DFT results

Compound  Space group  Case  Functional  Calculated largest eigenvalue gap in the neighborhood of the Fermi level [eV]  Calculated occupied-unoccupied gap [eV]  observed
beta-TeO₃  -  tantalum dopant on a tellurium site (TaTe), with 6.25% tantalum  HSE06  2.867  0.000  undoped TeO3 (VF3-type rhombohedral (phase I, beta-TeO3), R-3c): band gap 3.25 eV (powder)
CdHgZnS₃  P2₁, No. 4  indium dopant on a mercury site (InHg), 1 out of 6  PBEsol  0.772  0.000  -